| Crystal | Space group | Case | Functional | Remark | Result | measured |
|---|---|---|---|---|---|---|
| NiPt | R-3m | +1.2% uniaxial strain along [0001] | PBEsol | - | mean density of states in a window of roughly ±0.2 eV centred on EF 1.483 states/eV per atom; mean carrier speed at the Fermi energy 3.350 10⁵ m/s; electron spin polarization in an energy window around EF -66.12 %; highest spin moment of any atom 0.783 μB; energy difference ΔE with respect to the unstrained lattice 1.991 meV atom⁻¹; applied uniaxial stress (σ > 0 for tension) 3.988 GPa | unstrained Ni0.5Pt0.5 (alloy, Fm-3m): ordered moment = 0.28 μB (for Ni, magnetic diffuse neutron scattering) |
| Pb2SSe | - | ultrathin sheet | AM05 | doubtful | CBM effective mass 0.15 m_0 | - |
| rock-salt SnTe | Fm-3m | +1% biaxial strain in the (001) plane | PBEsol | - | volume 31.6 Å³/atom | unstrained SnTe (Fm-3m): volume = 31.11 Å³/atom (diffraction) |
| HfZrGe2O8 | I-4, No. 82 | +0.5% [110] uniaxial strain | PBE | - | volume 10.7 Å³/atom | - |
| Hf2TiMoSi4 | Pmmm, No. 47 | - | r2SCAN | - | volume 15.8 Å³/atom | - |
| Ti | P6/mmm, No. 191 | - | PBE | without LO-TO splitting | ω_max(Γ) 218 cm⁻¹ | - |
| KSbSTe | Pmm2, No. 25 | - | rVV10 | - | calculated bandgap energy 0.00 eV | - |
| CoPtSi4 | I41/amd, No. 141 | - | PBEsol | - | density 7.200 g cm⁻³; mean nearest-neighbour (NN) spacing 2.343 Å; cell parameter a 5.620 Å; c 10.70 Å; average Pt-site bond length (8 nearest neighbors) 2.480 Å | - |
| La2PtSiO6 | R-3, No. 148 | - | AM05 | doubtful: it includes the strain energy of another functional's geometry | ΔHf -2.35 eV/atom | - |
| NiSi | Pmmn, No. 59 | at p = 8 GPa | PBEsol | without LO-TO splitting | ω_max(Γ) 448 cm⁻¹ | NiSi (Pnma): highest zone-centre phonon = 398 cm⁻¹ (film, Raman scattering at room temperature) |
| ZrNiSi4 | P2/c, No. 13 | - | PBEsol | - | density 4.798 g cm⁻³; mean nearest-neighbour (NN) spacing 2.296 Å; cell parameter a 5.490 Å; cell parameter along the b axis 5.137 Å; c 6.595 Å; angle between the a and c axes of the conventional cell 102.6 ° | - |
| alpha-Sn | Fd-3m | -1.5% uniaxial strain along [111] | PBE | - | mean density of states in a window of roughly ±0.2 eV centred on EF 0.058 states/eV per atom | - |
| SrPbTi2O6 | I-42m | - | PBE | doubtful | harmonic mean of the directional hole effective masses 1.018 m_0 | - |
| La2CdPb | Amm2, No. 38 | - | PET-OMAD-S (machine-learned potential) | - | Hill-averaged shear modulus GH 18.43 GPa; VRH-averaged elastic modulus E 48.69 GPa; Voigt-Reuss-Hill Poisson ratio ν_VRH 0.321; longitudinal sound velocity vl (polycrystalline) 2.990 km s⁻¹; shear sound speed (polycrystalline) 1.535 km s⁻¹; θD from the mean sound velocity 161.7 K | - |
| Ti4Al2CO | P-3m1, No. 164 | - | MACE-MPA-0 (machine-learned potential) | - | wavenumber of the lowest-lying optical phonon at the Brillouin zone centre (negative if imaginary) 100.2 cm⁻¹ | - |
| Zr8C3N5 | C2/m, No. 12 | 29% unlike-species pairs, C2/m ordering | PBEsol | - | density 7.135 g cm⁻³; mean nearest-neighbour (NN) spacing 2.280 Å; cell parameter a 10.79 Å; cell parameter along the b axis 3.250 Å; c 11.26 Å; angle between the a and c axes of the conventional cell 99.89 ° | - |
| Cd5Zn2SSe6 | R3m, No. 160 | biaxial ε∥ = +3%, (10-10) plane | Stillinger-Weber (force field) | - | volume 26.8 Å³/atom | - |
| InGa2Al3P6 | P31m | - | PBE | - | ΔHf -0.51 eV/atom | - |
| YGaAlN3 | Cm, No. 8 | +1.5% [001] uniaxial strain | PET-MAD-S 1.6+D3(BJ) (machine-learned potential) | - | volume 12.8 Å³/atom | - |
| CaH12O6Br2 | P321, No. 150 | - | LAK | doubtful | harmonic mean of the directional hole effective masses 1.330 m_0 | - |
| rhombohedral CsGeCl3 | R3m, No. 160 | biaxial ε∥ = +1.5%, (0001) plane | SevenNet-l3i5 (machine-learned potential) | - | volume 35.4 Å³/atom | - |
| Cu2InGaO4 | P-3m1, No. 164 | - | MACE-MPA-0 (machine-learned potential) | - | wavenumber of the lowest-lying optical phonon at the Brillouin zone centre (negative if imaginary) 44.70 cm⁻¹ | - |
| GaAlB2N4 | Pmm2, No. 25 | - | PBE+rVV10L | - | CBM effective mass 0.50 m_0 | - |
| Pb5CdTe6 | C2/m, No. 12 | -2% [100] uniaxial strain | LDA | - | calculated bandgap energy 0.15 eV | - |